DFT results

| Compound | Space group | System | experiment | Theory | Remark | Result |
|---|---|---|---|---|---|---|
| wurtzite magnesium sulphide | P63mc | initial structure: wurtzite | MgS (cubic, Fm-3m): density 2.68 g/cm³ (298 K) | r2SCAN | - | density 2.063 g/cm³; mean distance to the nearest neighbour 2.450 Å; lattice constant a 4.028 Å; lattice constant c 6.456 Å; shortest distance from Mg to another atom 2.450 Å |
| Ag2PbSiO4 | I-4 | 4 GPa | - | PBEsol | - | volume 13.6 Å³ per atom |
| PtCoSn | C2/m | - | - | r2SCAN | - | density of states within about 0.2 eV of the Fermi level 0.453 states/eV per atom; spin polarisation near the Fermi level -8.05 %; largest spin moment on one atom 1.653 μB |
| PdNiSn4 | P4/mmm | +1.5% uniaxial strain along [001] | - | LDA | - | density of states within about 0.2 eV of the Fermi level 0.429 states/eV per atom |
| SrCuMnGe2 | F222 | I-4m2-type ordering | - | HSEsol | - | density of states within about 0.4 eV of the Fermi level 0.199 states/eV per atom; spin polarisation near the Fermi level 41.20 %; largest spin moment on one atom 4.000 μB |
| ordered In0.5Ga0.5As | Cmmm | at the lattice parameters of InGaSb2 | In0.5Ga0.5As (alloy, F-43m): band gap 0.72 eV (polycrystal, 300 K, direct, n = 5e16 to 2.5e18 cm-3, photoconductivity) | HSE06 | - | calculated band gap 0.00 eV |
| sulfur(IV) oxide | Aea2 | uniaxial strain ε = +1% along [010] | unstrained SO2 (Aea2): volume 18.45 Å³/atom (143 K, diffraction) | HSE06+D3 | - | volume 19.1 Å³ per atom |
| Sn4SSe3 | C2/m | -1.6% uniaxial strain along [001] | - | optB86b-vdW | - | energy relative to the unstrained cell 1.220 meV/atom; uniaxial stress, positive in tension -0.894 GPa |
| ScAlCl6 | - | nanosheet, under an in-plane biaxial strain of +1.5% | - | HSE06 | - | calculated smallest direct gap 5.351 eV |
| Cu2Al3 | P-3m1 | - | - | WC | - | density of states within about 0.2 eV of the Fermi level 0.261 states/eV per atom |
| AuHSe | P-1 | - | - | r²SCAN+D3(BJ) | without LO-TO splitting | highest zone-center phonon 4276 cm⁻¹ |
| GeSi4C2 | R3m | (0001) biaxial strain, ε = +0.5% | - | PBEsol | - | calculated band gap 0.00 eV |
| Bi3RuAl2O9 | P-3m1 | - | - | SevenNet-l3i5 (machine-learned potential) | without LO-TO splitting | highest zone-center phonon 807 cm⁻¹ |
| pyrochlore bismuth iridate | - | uniaxial strain ε = -1.6% along [111] | unstrained Bi2Ir2O7 (pyrochlore, Fd-3m): a = 10.331 Å (powder, X-ray diffraction) | r2SCAN | - | lattice constant a 10.34 Å; density 10.99 g/cm³; mean distance to the nearest neighbour 2.072 Å; shortest distance from Ir to its first shell of neighbours 2.000 Å; longest distance from Ir to its first shell of neighbours 2.023 Å; mean transverse strain 0.498 % |
| Au2Pt7 | P-31m | - | - | PBEsol | - | elastic constant C33 360.7 GPa; elastic constant C44 41.02 GPa; Poisson's ratio (Hill average) 0.393; longitudinal speed of sound in a polycrystal 4.021 km/s; transverse speed of sound in a polycrystal 1.689 km/s; elastic Debye temperature 228.4 K |
| barium hexafluororhodate(IV) | R-3m | - | - | HSE06 | - | magnetic moment 0.12 μB per atom |
| CuZn | Pmmn | - | - | SCAN+rVV10 | - | density of states within about 0.2 eV of the Fermi level 0.257 states/eV per atom |
| lithium orthoantimonate | I4/mmm | - | - | r2SCAN | - | formation energy -2.04 eV per atom |
| stannite-type CZGS | - | uniaxial ε_[001] = +3%, ε⊥ = 0 | unstrained Cu2ZnGeS4 (I-4): refractive index 2.65 (at 886 nm, variable-angle spectroscopic ellipsometry) | PBEsol | - | onset of strong absorption (10 per μm) 1.359 eV; reflectance at 589 nm 26.46 %; refractive index at 589 nm 2.905; extinction coefficient at 589 nm 0.743; refractive index at 193 nm 2.357; extinction coefficient at 193 nm 2.027 |
| CsCuF6 | R-3 | +1% biaxial strain in the (10-10) plane | - | AM05 | - | electron effective mass 3.63 electron masses |
| Cu6Hf2TiAs6 | P-31m | - | - | PET-MAD-S 1.6 (machine-learned potential) | - | formation energy -0.48 eV per atom |
| Sc3SnN2 | P63/mmc | - | - | SevenNet-l3i5 (machine-learned potential) | - | formation energy -1.53 eV per atom |
| V2TiReS8 | Pmm2 | - | - | rVV10 | - | formation energy -1.00 eV per atom |
| MoTiSiC3 | P3m1 | - | - | r2SCAN | - | density 4.762 g/cm³; mean distance to the nearest neighbour 1.951 Å; lattice constant a 3.178 Å; lattice constant c 8.289 Å; mean distance from the Mo site to its 4 nearest neighbours 2.029 Å |